{"compound": "NbAs2", "space_group": "C2/m", "system": "+3% biaxial strain in the (100) plane", "method": "GGA-PBEsol", "remark": "without LO-TO splitting", "highest phonon wavenumber at q = 0 (without LO–TO splitting) [1/cm]": 281, "observed": "unstrained NbAs2 (monoclinic, C2/m): highest zone-centre phonon 300 cm⁻¹ (single crystal, 10 K, polarized Raman scattering)"}